Simulation summary

formula & symmetry & case & theory & remark & highest phonon wavenumber at q = 0 (without LO–TO splitting) [1/cm] & expt. \\
\hline
rhombohedral SnCu$_{2}$Sr & R-3m & - & N12 & without LO-TO splitting & 196 & - \\
rhombohedral FeV$_{3}$Nb$_{2}$ & R-3m & (0001) biaxial strain, ε = -3% & SevenNet-l3i5 (machine-learned potential) & without LO-TO splitting & 373 & - \\
hexagonal molybdenum phosphide (MoP) & P-6m2 & (11-20) biaxial strain, ε = +3% & hybrid DFT (HSE06) & without LO-TO splitting & 399 & unstrained MoP (P-6m2): highest zone-centre phonon 409 cm⁻¹ (single crystal, Raman at room temperature) \\
tetragonal CuCo$_{2}$MnN & P4/mmm & - & PET-OMat-S (machine-learned potential) & without LO-TO splitting & 607 & - \\
Ca2FeCo3Si2P2 & C2 & -2.4% biaxial strain in the (001) plane & DFT (r2SCAN) & without LO-TO splitting & 431 & - \\
monoclinic OsRb$_{2}$O$_{2}$F$_{4}$ & C2/m & - & DFT (r2SCAN) & without LO-TO splitting & 955 & - \\
trigonal InSc$_{2}$N$_{3}$ & P-3m1 & at a pressure of 4 GPa & DFT (r2SCAN) & without LO-TO splitting & 646 & - \\
B2NP & P-4m2 & -3% biaxial strain in the (110) plane & PET-OMat-S (machine-learned potential) & without LO-TO splitting & 999 & - \\
trigonal TiVSi$_{2}$C$_{4}$ & P3m1 & - & MACE-MPA-0 (machine-learned potential) & without LO-TO splitting & 731 & - \\
In2Se & P-3m1 & - & hybrid DFT (HSE06) & without LO-TO splitting & 118 & - \\
monoclinic MoTa$_{5}$ & C2/m & fixed V$_{5}$Mo cell & PET-OMat-S (machine-learned potential) & without LO-TO splitting & 305 & - \\
AgHg2GaTe4 & I-42m & +1.2% biaxial strain in the (001) plane & DFT (r2SCAN) & without LO-TO splitting & 192 & - \\
ferroelectric LiTaO3 & R3c & +3% uniaxial strain along [0001] & DFT (r2SCAN) & without LO-TO splitting & 905 & - \\
orthorhombic Sn$_{2}$Hf & Cmcm & (001) biaxial strain, ε = -1.5% & hybrid DFT (HSE06) & without LO-TO splitting & 184 & - \\
orthorhombic KTlRb$_{2}$H$_{4}$ & Cmmm & - & hybrid DFT (HSE06) & without LO-TO splitting & 794 & - \\
hexagonal SnAuTi$_{4}$C$_{2}$ & P-6m2 & - & PET-OMAD-S (machine-learned potential) & without LO-TO splitting & 631 & - \\